Simulation summary

Ba$_{2}$AgWO$_{6}$ (I4/mmm, #139) was studied in HSE06, where its HSE06 band gap equals 0.66 eV. As measured, RhAs (cherepanovite, Pnma) has a density of 9.72 g/cm³. Within PBE, RhAs (P213) is found to have a crystal density of 9.50 g/cm3, a signed distance to the hull of all other phases (positive above) of 131 meV per atom, a cohesion energy of 4.69 eV/atom and a density of states at the Fermi level of 0.05 per eV per atom. Within HSE06, Ruddlesden-Popper Sr$_{3}$Fe$_{2}$O$_{6}$ is found to have a computed band-gap energy of 3.4 eV. Within r2SCAN+rVV10, CaAlOsO$_{5}$ (C2/c, #15) is found to have a crystal density of 5.86 g/cm3, a signed distance to the hull of all other phases (positive above) of 21 meV per atom and a cohesion energy of 6.04 eV/atom. AgCoF$_{3}$ (R-3c, #167) was studied in r2SCAN+U, where its volume per atom equals 13 Å³/atom. Within r2SCAN, Cu2ThO4 (I41/a) is found to have a ΔH$_{f}$ of -2.2 eV/atom. MnThI$_{6}$ (P-31m, #162) was studied in r2SCAN+U+rVV10, where its crystal density equals 5.15 g/cm3 and its signed distance to the hull of all other phases (positive above) equals 42 meV per atom. When ThNCl (P4/nmm) is measured, the band gap is 3.79 eV (UV-vis diffuse reflectance). ThNCl (P4/nmm, #129) was studied in HSE06, where its computed band-gap energy equals 3.6 eV. Within r2SCAN, cubic MgMnNi2 (Fm-3m, cubic) is found to have a volume per atom of 13 Å³/atom. CdCo$_{4}$VO$_{8}$ (Cm, #8) was studied in r2SCAN+U, where its volume per atom equals 10 Å³/atom. Ca3Fe2O5Br2 (I4/mmm) (bands: r2scan) was studied in r2SCAN, where its energy width W of the d bands nearest the Fermi level equals 5.52 eV, its dominant hopping parameter t for the frontier d bands equals 0.686 eV and its on-site energy spread within the frontier d manifold equals 2.59 eV. Within PBE, Yb$_{3}$(PO$_{4}$)$_{2}$ (R-3m, #166) is found to have a crystal density of 7.45 g/cm3, a signed distance to the hull of all other phases (positive above) of -33 meV per atom, a cohesion energy of 5.55 eV/atom and a density of states at the Fermi level of 0.11 per eV per atom. Within r2SCAN, SrMg$_{2}$FeH$_{8}$ (P-3m1, #164) is found to have a volume per atom of 9 Å³/atom. MnTcO$_{3}$ (R32, #155) was studied in r2SCAN+U, where its crystal density equals 5.93 g/cm3 and its signed distance to the hull of all other phases (positive above) equals 28 meV per atom. Lu$_{2}$Pd$_{2}$Pb (P4/mbm, #127) was studied in r2SCAN, where its bulk modulus equals 97 GPa. TlCoCl3 (R-3c) was studied in HSE06, where its computed smallest direct gap equals 4.11 eV and its crystal density equals 5.15 g/cm3. Within r2SCAN, cubic double perovskite Sr$_{2}$MgTeO$_{6}$ is found to have a ΔH$_{f}$ of -2.5 eV/atom. As measured, LaRhO3 (Pnma) has a volume of 12.43 Å³/atom (294 K, diffraction). Within PBE, orthorhombic LaRhO$_{3}$ is found to have a volume per atom of 13 Å³/atom. Within r2SCAN, Ba2TaMoO6 (P63/mmc) is found to have a maximum on-site magnetic moment of 1.22 μB, a net magnetization of 0.00 T and a FM stabilisation energy against the most favourable competing order of -89 meV per magnetic atom. Within the learned potential PET-OMat, at its own relaxed structure and not DFT's, HoMg$_{3}$Cu$_{2}$Ag$_{2}$ (Pn-3m, #224) is found to have a MLIP equilibrium volume V$_{0}$ of 18.95 Å³/atom, an energy of formation from structural optimisation using only a machine-learning force field of -0.093 eV/atom and an energy above hull after MLIP-only relaxation of 148 meV per atom. Within r2SCAN+U, A-type Ce$_{2}$O$_{3}$ is found to have a maximum on-site magnetic moment of 0.92 μB, a net magnetization of 0.00 T and a FM stabilisation energy against the most favourable competing order of -2 meV per magnetic atom. RbEuNb$_{2}$O$_{6}$ (Fm-3m, #225) was studied in r2SCAN, where its maximum on-site magnetic moment equals 6.78 μB, its net magnetization equals 0.60 T, its absolute spin polarisation at the Fermi level equals 16 % and its FM stabilisation energy against the most favourable competing order equals 1 meV per magnetic atom. Experimentally, MnFeO3 (bixbyite, Ia-3) has a density of 4.945 g/cm³. Within r2SCAN+U, MnFeO$_{3}$ (P-1, #2) is found to have a crystal density of 5.17 g/cm3 and a signed distance to the hull of all other phases (positive above) of 24 meV per atom. Within r2SCAN, KCrTe (P4/nmm, #129) is found to have a ΔH$_{f}$ of -0.6 eV/atom.